PdGa2I8 (C2/m): calculated and measured properties

Volume: expt.: 39.67 Å³/atom (diffraction) | calculated: r2SCAN+rVV10 38.97 Å³/atom; rev-vdW-DF2 38.86 Å³/atom